First-principles data

HfV2Nb2N5 (R3m) was studied in LDA, where its calculated energy gap equals 0.00 eV.
Zr5HfCN5 (P3m1) was studied in PBEsol, where its calculated energy gap equals 0.00 eV.
Within PBE, Al2InGaO6 (R3) is found to have a calculated energy gap of 2.87 eV.
Within optB88-vdW, HgZn3Se2Te2 (Pmm2) (biaxially strained by -1% in the (001) plane) is found to have a calculated energy gap of 0.35 eV.
CaHfFe4 (P-6m2) (NM calculation) was studied in PBE, where its calculated energy gap equals 0.00 eV.
As measured, unstrained BaTiO3 (tetragonal, P4mm) has a band gap of 3.2 eV. tetragonal BaTiO3 (P4mm) (-0.75% biaxial strain in the (100) plane) was studied in GW (G0W0@PBE), where its calculated energy gap equals 3.30 eV.
Within PBEsol, Co2AgCu2 (C2/m) (uniaxial strain ∥ [001]: -2%) is found to have a calculated energy gap of 0.00 eV.
Within r2SCAN, W4Ta3 (C2/m) is found to have a calculated energy gap of 0.00 eV.
Within GW (G0W0@PBE), Na3LiS4 (P-3m1) (biaxially strained by +1.2% in the (0001) plane) is found to have a calculated energy gap of 2.95 eV.
ScAlGa2O6 (R3) was studied in PBE, where its calculated energy gap equals 3.77 eV.
AgCu5Al6 (Pmmm) was studied in r2SCAN, where its calculated energy gap equals 0.00 eV.
Measurements on unstrained Cs2O (R-3m) find a band gap of 2.0 eV (approximate). cesium oxide (R-3m) (biaxially strained by -1% in the (0001) plane) was studied in LDA, where its calculated energy gap equals 1.39 eV.
Within WC, Rb3BrI2 (P-3m1) (in the unit cell of K3BrI2) is found to have a calculated energy gap of 4.19 eV.
Within PBEsol, Ga5AlAs6 (P3m1) (biaxially strained by +2.4% in the (0001) plane, cell otherwise fixed) (remark: doubtful: the gap is so narrow that the bands may be crossed or inverted) is found to have a calculated energy gap of 0.13 eV.
Pb3Cd2Se5 (C2/m) (-2% biaxial strain in the (001) plane) was studied in HSE06@PBE, where its calculated energy gap equals 0.83 eV.
In experiments on GaN (P63mc), the band gap is 3.5 eV (bulk). gallium nitride was studied in GW (G0W0@LDA), where its calculated energy gap equals 3.24 eV.
Within LDA, AlCoPtNi (Pmmm) (+2% [001] uniaxial strain, lateral dimensions fixed) is found to have a calculated energy gap of 0.00 eV.
Ta3VS10 (Pmm2) (under 4 GPa) was studied in PBE+SOC, where its calculated energy gap equals 0.00 eV.
Measurements on unstrained CuGaS1.5Se0.5 (alloy, I-42d) find a band gap of 2.29 eV (experimental value quoted from Samanta). Within PBEsol, Cu2Ga2S3Se (C2) (in the unit cell of Cu2In2S3Se) (remark: doubtful: the gap is so narrow that the bands may be crossed or inverted) is found to have a calculated energy gap of 0.11 eV.
HfSnO4 (Cmmm) was studied in PBEsol, where its calculated energy gap equals 2.08 eV.
A free-standing 2D crystal of InGaTe2 was studied in HSE06@PBE, where its calculated energy gap equals 1.93 eV.
Experimentally, unstrained Sb2Se3 (orthorhombic, Pnma) has a band gap of 1.2 eV (0 K, approximate). antimony selenide (Pnma) (uniaxial strain ∥ [010]: +1%) was studied in HSE06@PBE, where its calculated energy gap equals 1.20 eV.
Within GFN1-xTB (tight binding), a free-standing 2D crystal of PtZrSSe3 is found to have a calculated energy gap of 0.52 eV.
Within PBE, Sc2GaAl3N6 (Cm) (-2% biaxial strain in the (100) plane) is found to have a calculated energy gap of 1.32 eV.